DFT results

crystal; space group; case; functional; cell volume per atom [Å^3/atom]; observed
hcp Zn; P63/mmc; at 15 GPa; PBE; 12.9; Zn (P63/mmc) at ambient pressure: volume 15.21 Å³/atom (diffraction)